DFT results

## CoNi3B2 [Fmm2], +1.5% biaxial strain in the (001) plane
DFT (PBEsol) results
net spin moment: 0.2 μ_B/atom

## GeO₂ [I4̄m2]
r²SCAN+D3(BJ) results
reciprocal of the direction-averaged inverse hole effective mass: 4.870 mₑ

## As₃CoHf₃Ru₂ [Amm2], +0.75% biaxial strain parallel to (001)
DFT (PBE) results
maximum distance from Ru to its first-shell neighbors: 3.054 angstrom
out-of-plane strain ε⊥ for the (001) orientation: -0.668 %

## CoFe [Pm-3m]
WC results
remark: doubtful: it includes the strain energy of another functional's geometry
energy per atom referenced to the Cmmm structure: -41.84 meV/atom

## cubic perovskite GeI₃Rb
DFT (PBEsol) results
volume: 39 Å^3/atom
experiment: volume 43.07 Å³/atom (diffraction)

## GeSi₅W₃ [Fmm2], under 8 GPa
DFT (r2SCAN) results
volume: 13 Å^3/atom

## Bi₂PbSb₂Te₇ [P3m1]
vdW-DF-cx results
calculated VBM–CBM gap: 0.2 eV

## HgSSeZn [R3m]
MACE-MPA-0 (machine-learned potential) results
volume: 25 Å^3/atom